DFT results

| formula | space group | system | observed | functional | remark | result |
|---|---|---|---|---|---|---|
| CoMo$_2$Ni$_3$Si$_3$ | Pnma, orthorhombic | - | - | r2SCAN | the magnetic order is undecided | maximum atomic magnetic moment μ$_{max}$ 1.63 μ_B; μ_0M_s 0.19 T; abs((N_↑ − N_↓)/(N_↑ + N_↓)) at E$_F$ 22 %; ferromagnetic stabilization energy relative to the lowest competing magnetic order 3.4 meV per magnetic atom |
| Cu$_9$Fe$_3$Mg$_8$O$_{27}$Sb$_4$ | P1, triclinic | - | - | r²SCAN+U | - | maximum atomic magnetic moment μ$_{max}$ 4.03 μ_B; μ_0M_s 0.10 T; ferromagnetic stabilization energy relative to the lowest competing magnetic order -207 meV per magnetic atom |
| aluminium fluoride | Fd$\bar{3}$m, cubic | - | - | r2SCAN | - | shear modulus of elasticity 62 GPa; Young's modulus 149 GPa |
| Ge$_2$HfN$_4$ | P2/m, monoclinic | - | - | r2SCAN | - | ΔH$_f$ -0.7 eV/atom |
| vanadium monoxide | P$\bar{6}$m2, hexagonal | - | VO (Fm-3m): volume 8.74 Å³/atom (diffraction) | r²SCAN+U | - | V/N 10 Å³/atom |
| As$_4$Ga$_2$MgSi | I$\bar{4}$2m, tetragonal | - | - | r2SCAN | - | ΔH$_f$ -0.4 eV/atom |
| CoGa$_4$Pd$_7$ | Pm, monoclinic | - | - | LDA | - | bulk modulus 198 GPa |
| NiAs-type manganese(II) selenide | P6$_3$/mmc, hexagonal | - | MnSe (α, Fm-3m): formation enthalpy -177.9 kJ/mol (298 K) | HSE06 | - | ΔH$_f$ -1.0 eV/atom |
| AsMg$_2$N$_3$ | Cmc2$_1$, orthorhombic | - | - | HSE06 | - | calculated smallest valence-to-conduction band separation at the same k-point 4.29 eV; mass density 3.84 g/cm3; E$_{hull}$ (compound itself excluded from the hull) -87 meV per atom |
| Bi$_2$O$_7$Ru | P4mm, tetragonal | - | - | r²SCAN+rVV10 | - | mass density 6.04 g/cm3; E$_{hull}$ (compound itself excluded from the hull) 219 meV per atom; crystal binding energy relative to isolated atoms 4.07 eV/atom; DOS at the Fermi level 0.13 per eV per atom |
| Heusler Co2TiSn | Fm-3m | - | density 8.49 g/cm³ (AlCu2Mn type, X-ray density) | r2SCAN | - | mass density 8.50 g/cm3; E$_{hull}$ (compound itself excluded from the hull) -68 meV per atom; crystal binding energy relative to isolated atoms 4.72 eV/atom; DOS at the Fermi level 0.21 per eV per atom |
| K2Cu3Ni2F15 | R-3m | (01-18) surface | - | r²SCAN+U | - | surface formation energy 0.6 J/m^2 |
| MnSc2O4(OH) | P1 | - | - | r²SCAN+rVV10 | the magnetic order is undecided | maximum atomic magnetic moment μ$_{max}$ 3.04 μ_B; μ_0M_s 0.00 T |
| Co$_2$FeO$_6$Sb | Pna2$_1$, orthorhombic | - | - | r²SCAN+U | - | mass density 5.81 g/cm3; E$_{hull}$ (compound itself excluded from the hull) 25 meV per atom |
| B$_{18}$K$_5$RbSi$_6$(13$\bar{1}$) surface | Cm, monoclinic | - | - | r2SCAN | may be polar | surface formation energy 1.4 J/m^2 |
| At$_2$Ge(01$\bar{1}$2) surface | P$\bar{3}$m1, trigonal | - | - | r²SCAN+rVV10 | - | surface formation energy 0.2 J/m^2 |